{"compound": "thallium arsenic selenide", "space_group": "R3m, #160", "system": "I_Se, substituted fraction x = 1/12", "method": "DFT (PBE)", "total magnetization of the cell [Bohr magnetons]": 1, "largest single-site spin moment (m_max) [Bohr magnetons]": 0.175}
{"compound": "zinc tin nitride (11-20) surface", "space_group": "R3m, #160", "system": "6.8 Å thick film", "method": "DFT (PBE)", "EA [eV]": 4.9}
{"compound": "RuPt3Ni2 intermetallic", "space_group": "C2/m, #12", "method": "SevenNet-0 (machine-learned potential)", "bulk modulus B [GPa]": 253}
{"compound": "niobium(IV) selenide", "space_group": "P63/mmc, #194", "system": "nanosheet, 2-layer", "method": "PBE+D3(BJ)", "work function Φ [eV]": 5.5, "observed": "NbSe2 (P63/mmc): work function = 5.9 eV"}